When CaAuSn (space group #216) is calculated with r2SCAN meta-GGA, the total magnetic moment per atom is 0.00 μB per atom. We ran r2SCAN meta-GGA on EuZn<sub>2</sub>P<sub>2</sub> (space group #164) (remark: the magnetic order is undecided) and found that its total magnetic moment per atom is 1.40 μB per atom. Experiment gives it a saturation moment per atom of 1.4 μB (trigonal anti-La2O3 (CaAl2Si2) type, single crystal, in a saturating field, magnetisation versus field). When Sc5Sn4O8F7 (space group C2/m) is calculated with r2SCAN+rVV10, the total magnetic moment per atom is 0.00 μB per atom. When KMnO3 (space group P4mm) is calculated with r2SCAN+U (remark: the magnetic order is undecided), the total magnetic moment per atom is 0.56 μB per atom. We ran r2SCAN+rVV10 on rock-salt magnesium selenide and found that its total magnetic moment per atom is 0.00 μB per atom. We ran r2SCAN meta-GGA on LaPdGa<sub>2</sub> (space group #63) and found that its total magnetic moment per atom is 0.00 μB per atom. When CaMg<sub>2</sub>S<sub>3</sub> (space group #164) is calculated with r2SCAN+rVV10, the total magnetic moment per atom is 0.00 μB per atom. When MnBrCl (space group #156) is calculated with r2SCAN+rVV10, the total magnetic moment per atom is 0.00 μB per atom. When Y2Ni2O7 (space group Fd-3m) is calculated with r2SCAN meta-GGA, the total magnetic moment per atom is 0.00 μB per atom. We ran r2SCAN+rVV10 on Tl<sub>3</sub>TaTe<sub>4</sub> (space group #217) and found that its total magnetic moment per atom is 0.00 μB per atom. When Sc<sub>2</sub>Zr<sub>3</sub>Pt<sub>3</sub> (space group #193) is calculated with r2SCAN meta-GGA, the total magnetic moment per atom is 0.00 μB per atom. When sodium molybdate (space group #63) is calculated with DFT (PBEsol), the total magnetic moment per atom is 0.00 μB per atom. When half-Heusler HfPtSn is calculated with r2SCAN meta-GGA, the total magnetic moment per atom is 0.00 μB per atom. When BaCu (space group P63/mmc) is calculated with r2SCAN meta-GGA, the total magnetic moment per atom is 0.00 μB per atom. We ran r2SCAN meta-GGA on Dy<sub>2</sub>Tm<sub>3</sub>Pd<sub>2</sub>Tl (space group #121) (remark: 4f moments left out; the magnetic order is undecided) and found that its total magnetic moment per atom is 0.08 μB per atom. When TiSi<sub>2</sub>N<sub>4</sub> (space group #164) is calculated with r2SCAN+rVV10, the total magnetic moment per atom is 0.00 μB per atom. We ran r2SCAN meta-GGA on Ba2ZnAsN (space group P-1) and found that its total magnetic moment per atom is 0.00 μB per atom. We ran r2SCAN meta-GGA on BeAl2O4 (space group Pnma) and found that its total magnetic moment per atom is 0.00 μB per atom. When Li3Ba4AgP2 (space group R3m) is calculated with r2SCAN meta-GGA, the total magnetic moment per atom is 0.11 μB per atom. When Ca<sub>2</sub>O(OH)<sub>2</sub> (space group #164) is calculated with r2SCAN meta-GGA, the total magnetic moment per atom is 0.00 μB per atom. When CsRhSn<sub>4</sub> (space group #140) is calculated with DFT (PBE), the total magnetic moment per atom is 0.00 μB per atom. We ran r2SCAN meta-GGA on Na3ScF6 (space group R3) and found that its total magnetic moment per atom is 0.00 μB per atom. When BeNiF<sub>6</sub> (space group #2) is calculated with r2SCAN+rVV10, the total magnetic moment per atom is 0.00 μB per atom. When NbPtAu (space group #99) is calculated with r2SCAN meta-GGA, the total magnetic moment per atom is 0.00 μB per atom.